| Crystal | Symmetry | Functional | Result | experimental value |
|---|---|---|---|---|
| CuC10O2N2H8S2 | P-1, no. 2 | r²SCAN+rVV10 | bulk modulus 14 GPa | - |
| Au2ZnIn | P4mm | DFT (r2SCAN) | electrons per atom (filled shells, Au 5d) 9.7; band centre from the Fermi level (filled shells, Au 5d) -4.84 eV; electrons per atom (filled shells, Zn 3d) 10; band centre from the Fermi level (filled shells, Zn 3d) -7.55 eV; electrons per atom (filled shells, In 5s) 1.4; band centre from the Fermi level (filled shells, In 5s) -5.82 eV | - |
| Sc2CoZnC | P4/mmm, no. 123 | DFT (r2SCAN) | log moment slope with log volume 3.74; hydrostatic bulk modulus 118 GPa | - |
| aluminate sodalite Sr4Al6O12Se | - | DFT (r2SCAN) | r2SCAN gap without the coupling 3.52 eV | - |
| Rb4CdSi2O7 | P-1, no. 2 | r²SCAN shifted to the HSE06 gap | refractive index at 589 nm (at 19° from c) 1.60; refractive index at 589 nm (at 12° from a) 1.61; refractive index at 589 nm (at 46° from b) 1.66 | - |
| Ca2LaAg2Sn2 | R-3m, no. 166 | DFT (r2SCAN) | resistivity times mean free path along worst axis 41.9 ×10⁻¹⁶ Ω m² | - |
| MnNb(PO4)2 | P2_1/m, no. 11 | r²SCAN+U | electron mass (along b) 7.0 m_e; electron mass (along a) 8.4 m_e | - |
| Zr4BN2 | Cmcm, no. 63 | DFT (r2SCAN) | states at the Fermi level 0.31 per eV per atom | - |
| HfZrInC | P-3m1 | DFT (r2SCAN) | reflectance (450 nm) 47 %; reflectance (550 nm) 50 %; reflectance (633 nm) 49 %; reflectance (650 nm) 50 % | - |
| ScNi4Zn8 | I4/mmm, no. 139 | DFT (r2SCAN) | states at the Fermi level 0.50 per eV per atom | - |
| AuSc4TeSe2 | P2/m, no. 10 | DFT (r2SCAN) | electrons per atom (filled shells, Au 5d) 9.6; band centre from the Fermi level (filled shells, Au 5d) -5.21 eV; electrons per atom (filled shells, Sc 3d) 1.9; band centre from the Fermi level (filled shells, Sc 3d) -2.62 eV; electrons per atom (filled shells, Te 5s) 1.7; band centre from the Fermi level (filled shells, Te 5s) -12.69 eV | - |
| YRhCu4 | Cmmm, no. 65 | DFT (r2SCAN) | mean Bader basin volume (Y) 15.1 Å³; mean Bader basin volume (Rh) 20.2 Å³; mean Bader basin volume (Cu) 13.4 Å³ | - |
| Ba2Sr3Al5Sn | P-6m2 | DFT (r2SCAN) | permittivity at 633 nm (ε1) 0.52; permittivity at 633 nm (ε2) 22 | - |
| Na3CrPu2Se6 | C2/m | DFT (r2SCAN) | mean Bader charge (Na) 0.86 e; mean Bader charge (Cr) 1.30 e; mean Bader charge (Pu) 1.73 e; mean Bader charge (Se) -1.22 e | - |
| Mg2HgZnS4 | I-42m, no. 121 | DFT (r2SCAN) | electron density of states mass 0.23 m_e; effective density of conduction states at 300 K 2.8e+18 per cm³; distance to the next conduction band 1.81 eV; hole mass 1.1 m_e; hole density of states mass 2.3 m_e; effective density of valence states at 300 K 8.7e+19 per cm³ | - |
| CaMg2Au2Zn2 | R-3m, no. 166 | DFT (r2SCAN) | elastic constant (C11) 129 GPa; elastic constant (C12) 68.6 GPa; elastic constant (C13) 35.1 GPa; elastic constant (C33) 65.5 GPa; elastic constant (C44) 21.7 GPa; elastic constant (C14) -0.7 GPa | - |
| Ba2CoRuO6 | C2/m | hybrid DFT (HSE06) | calculated least direct gap 2.31 eV | - |
| NbN | Fm-3m | DFT (r2SCAN) | electrons per atom (filled shells, Nb 4d) 3.5; band centre from the Fermi level (filled shells, Nb 4d) -4.46 eV; electrons per atom (filled shells, N 2p) 4.1; band centre from the Fermi level (filled shells, N 2p) -6.36 eV | - |
| CaY2S4 | Pnma, no. 62 | r²SCAN shifted to the HSE06 gap | refractive index at long wavelengths 2.34; electronic permittivity 5.49; refractive index at 589 nm 2.47; birefringence at long wavelengths 0.071; birefringence at 589 nm 0.089; onset of direct absorption at 1 per μm 3.24 eV | - |
| WFePd14 | P4/mmm, no. 123 | DFT (r2SCAN) | field gradient Vzz (W) -3.15 ×10²¹ V/m²; field gradient's asymmetry (W) 0.00; field gradient Vzz (Fe) -2.10 ×10²¹ V/m²; field gradient's asymmetry (Fe) 0.00 | - |
| CaAg2Si2 | P4/nmm, no. 129 | DFT (r2SCAN) | states at the Fermi level per eV per atom of its element (Ca 3d) 0.26; states at the Fermi level per eV per atom of its element (Ag 4d) 0.097; states at the Fermi level per eV per atom of its element (Si 3p) 0.53 | - |
| Sr3Ca5Mn3Fe5O24 | P1, no. 1 | r²SCAN+U | elastic constant (C44) 90.7 GPa; elastic constant (C55) 99.1 GPa; elastic constant (C66) 99.8 GPa; elastic constant (C14) -12.1 GPa; elastic constant (C15) -1.6 GPa; elastic constant (C16) 1.6 GPa | - |
| chromium metaphosphate | P-6c2, no. 188 | hybrid DFT (HSE06) | calculated band gap 5.50 eV | - |
| CsGd2CuS4 | Cmcm | r²SCAN+rVV10 | band centre from the valence band top (filled shells, Cu 3d) -1.78 eV; electrons per atom (filled shells, S 3p) 4.8; band centre from the valence band top (filled shells, S 3p) -2.85 eV | - |
| TmMoO4Br | P-1, no. 2 | DFT (r2SCAN) | shear modulus 28.2 GPa; Young's modulus 73.4 GPa; Poisson ratio 0.30; density 5.63 g/cm³; hydrostatic bulk modulus 60.2 GPa; universal anisotropy index 1.2 | - |
| Ti4Co2Pt3 | P-3m1, no. 164 | DFT (r2SCAN) | formation energy -0.69 eV/atom | - |
| Tl2SrFeCl6 | P21/c | r²SCAN+U+rVV10 | electrons per atom (filled shells, Tl 6s) 2.0; band centre from the valence band top (filled shells, Tl 6s) -3.46 eV; electrons per atom (filled shells, Tl 6p) 0.8; electrons per atom (filled shells, Fe 3d) 6.2; band centre from the valence band top (filled shells, Fe 3d) -3.58 eV; electrons per atom (filled shells, Cl 3p) 5.6 | - |
| NiTiO3 | P1 | r²SCAN+U shifted to the HSE06 gap | refractive index at 589 nm (at 38° from b) 2.28; refractive index at 589 nm (at 38° from c) 2.38; refractive index at 589 nm (at 36° from a) 2.38 | - |
| zircon-type scandium vanadate | - | hybrid DFT (HSE06) | calculated band gap 4.16 eV | optical gap 3.49 eV (77 K, lowest band of the luminescence excitation spectrum) |
| Ba2Bi | I4/mmm, no. 139 | r²SCAN+rVV10 | permittivity at 633 nm (ε1) 12; permittivity at 633 nm (ε2) 9.0 | - |
| BaNi3Al2 | P6/mmm, no. 191 | DFT (r2SCAN) | volume 16.6 Å³/atom | - |
| La2ZnScS5 | Cmc2_1, no. 36 | DFT (r2SCAN) | elastic constant (C11) 151 GPa; elastic constant (C12) 48.7 GPa; elastic constant (C13) 63.5 GPa; elastic constant (C22) 112 GPa; elastic constant (C23) 53.5 GPa; elastic constant (C33) 110 GPa | - |